WAlO<sub>4</sub> (C2/m, No. 12)
functional: HSE06
volume: 10 A^3/atom
experiment: volume 9.78 Å³/atom (diffraction)

SrMg<sub>7</sub>Al<sub>5</sub> (Cm, No. 8), neutral point defect He<sub>i</sub>, 26-atom cell, from the pure elements
functional: r2SCAN
E<sub>form</sub>: 1.8 eV

TiCuAl (P-6m2, No. 187), neutral point defect V<sub>Ti</sub>, 36-atom cell
functional: SOGGA11
density of states within about 0.4 eV of the Fermi energy: 0.777 states/eV per atom

MgGa<sub>2</sub>Te<sub>4</sub> (I-42m, No. 121)
functional: r2SCAN
computed bandgap: 1.0 eV